We ran B3LYP on ScGe2SbTe5 in P3m1 (-1.6% biaxial strain in the (0001) plane) (remark: doubtful: the step to a band edge, which was taken from another method's bands, may not hold here) and found that its computed E_g is 1.12 eV.

When tetragonal Pb2TiSnO6 in P4mm (-3.6% uniaxial strain along [001], other dimensions held) is calculated with DFT (LDA), the hole effective mass (harmonic mean over directions) is 0.552 m_0, the energy difference ΔE with respect to the unstrained lattice is 10.78 meV atom⁻¹ and the applied uniaxial stress (σ > 0 for tension) is -7.645 GPa.

We ran DFT-PBE on rhombohedral Sn3Ge4Si3 in R3m (+3.6% shear strain between [1-100] and [0001]) and found that its energy difference ΔE with respect to the unstrained lattice is 3.606 meV atom⁻¹ and its tangential stress is 1.200 GPa.

When Mg2Zn5O7 in R3m is calculated with rigid-ion Morse (force field), the minimum optical phonon frequency ω_min at the Γ point (imaginary modes negative) is 41.09 cm-1.

When B82 Ni2In is calculated with optB88-vdW (remark: doubtful), the N(E) within ~0.2 eV of E_F is 0.606 states/eV per atom.

We ran DFT-PBE on rhombohedral Zn2SnGeO6 in R3 (+1.5% biaxial strain in the (10-10) plane, other dimensions held) and found that its effective mass of electrons is 0.18 m_0.

We ran PET-OMat-S (machine-learned potential) on YZr2Ni3Al3 in Ima2 and found that its K_0 is 114 GPa.

When CaCN2 in R-3m (-0.5% biaxial strain in the (0001) plane) is calculated with DFT-r2SCAN, the hole effective mass (harmonic mean over directions) is 0.863 m_0, the energy difference ΔE with respect to the unstrained lattice is 0.247 meV atom⁻¹ and the mean in-plane stress σ_∥ (positive = tensile) is -0.572 GPa.

When orthorhombic Fe7Pt8Ni in Cmmm is calculated with EAM (force field) (remark: without LO-TO splitting), the highest Γ-point phonon frequency is 235 cm-1.

When Ag4NiF7 in F-43m is calculated with PBE+U, the volume is 18.3 Å³/atom.

We ran DFT-PBEsol on monoclinic Ta3MoSi4 in Pm and found that its N(E) within ~0.2 eV of E_F is 0.558 states/eV per atom.

We ran PET-OMAD-S (machine-learned potential) on orthorhombic MoNiCuAl in Pmmm (-1% biaxial strain in the (001) plane) and found that its volume is 12.7 Å³/atom.

When Cu in Fm-3m is calculated with TPSS, the N(E) within ~0.2 eV of E_F is 0.293 states/eV per atom, the Fermi velocity averaged over the Fermi surface is 11.10 10⁵ m/s, the VRH shear modulus G is 62.14 GPa, the E_Hill is 165.9 GPa, the C11 is 208.7 GPa and the C12 is 147.4 GPa. When it is measured, the shear modulus is 45.5 GPa (polycrystal, 291 K, worked, oscillation method), the Young's modulus is 125 GPa (annealed), the C11 is 168.4 GPa (single crystal, 300 K) and the C12 is 122.5 GPa (fcc, single crystal, listed beside 0 K calculations).

When NiAs-type chromium monoantimonide (at 15 GPa) is calculated with DFT-PBEsol, the lattice constant a is 3.784 Å, the c-axis lattice parameter is 5.509 Å, the mass density is 8.448 g/cc, the average nearest-neighbour interatomic distance is 2.582 Å, the d_min(Sb–first shell) is 2.582 Å and the longest Sb–X distance (X = first-shell neighbor) is 2.582 Å. Experimentally, CrSb (NiAs type, P63/mmc) at ambient pressure has a = 4.118, c = 5.471 Å. Experimentally, CrSb (hexagonal, P63/mmc) at ambient pressure has a density of 7.11 g/cm³ (298 K).

When wurtzite SiGe in P63mc is calculated with GFN1-xTB (tight binding), the VRH shear modulus G is 38.13 GPa, the E_Hill is 97.93 GPa and the relative energy vs. the Pmc21 polymorph is 28.30 meV atom⁻¹.

We ran HSE06@PBE on trigonal MgZnO2 in P3m1 (-1% uniaxial strain along [0001]) and found that its computed E_g (direct) is 3.419 eV. As measured, MgZnO2 (alloy, P63mc) has a band gap of 4.5 eV (film).

When β-GaS in P63/mmc (+4.5% biaxial strain in the (0001) plane, other dimensions held) is calculated with PBE+D3(BJ), the energy difference ΔE with respect to the unstrained lattice is 32.83 meV atom⁻¹ and the mean in-plane stress σ_∥ (positive = tensile) is 5.139 GPa.

We ran DFT-PBEsol on calcite-type chromium(III) borate and found that its highest spin moment of any atom is 2.832 Bohr magnetons.

When trigonal GeSSe in P3m1 is calculated with PBE+D3(BJ) (remark: without LO-TO splitting), the highest Γ-point phonon frequency is 351 cm-1.

We ran HSE06@PBE on monoclinic Ge2Si in C2/m and found that its computed E_g (direct) is 1.365 eV.

When cubic perovskite strontium cobaltate (+1% biaxial strain in the (001) plane) is calculated with PET-OMat-S (machine-learned potential), the energy difference ΔE with respect to the unstrained lattice is 0.759 meV atom⁻¹ and the mean in-plane stress σ_∥ (positive = tensile) is 1.017 GPa.

When HfSi5N8 in I-4 is calculated with DFT-PBE, the computed E_g is 3.46 eV.

When triclinic Ag2H6SeSO10 in P1 (on the lattice of Na2H6SeSO10) is calculated with DFT-PBEsol, the effective mass of electrons is 0.58 m_0.

We ran PBE+D3(BJ) on hexagonal WMoS2Se2 in P-6m2 and found that its hole effective mass (harmonic mean over directions) is 0.756 m_0.

When rhombohedral CuCrAsBr in R3m is calculated with DFT-PBE, the lattice constant a is 3.709 Å, the c-axis lattice parameter is 20.80 Å, the mass density is 5.436 g/cc and the average nearest-neighbour interatomic distance is 2.414 Å.

When cubic antiperovskite Ca3SnO is calculated with WC, the computed E_g is 0.00 eV.

We ran PBE+D3(BJ) on monoclinic BiSb3SeTe5 in Cm (+2.4% biaxial strain in the (010) plane) and found that its energy difference ΔE with respect to the unstrained lattice is 7.713 meV atom⁻¹ and its mean in-plane stress σ_∥ (positive = tensile) is 1.536 GPa.

When hexagonal InGaS2 in P-6m2 (+3% biaxial strain in the (0001) plane) is calculated with PBE0@PBE, the computed E_g is 1.91 eV.

When cubic Pb2SrIrO6 in Fm-3m (at 3 GPa) is calculated with CHGNet 0.3.0 (machine-learned potential), the volume is 15.4 Å³/atom.

We ran DFT (LDA) on CuAu-ordered InGaSb2 and found that its K_0 is 51 GPa.

When trigonal Sn5Ge2Si5 in P3m1 is calculated with DFT (LDA), the volume is 25.4 Å³/atom.

We ran DFT-PBE on orthorhombic InCuO in Aem2 (-3% uniaxial strain along [100]) and found that its volume is 17.8 Å³/atom.